How well do first-principles methods describe RbScHBP2O9 (P-1)?

### Volume
| source | value | notes |
|---|---|---|
| expt. | 12.35 Å³/atom | 293 K, diffraction |
| DFT-r2SCAN | 12.39 Å³/atom | calculated |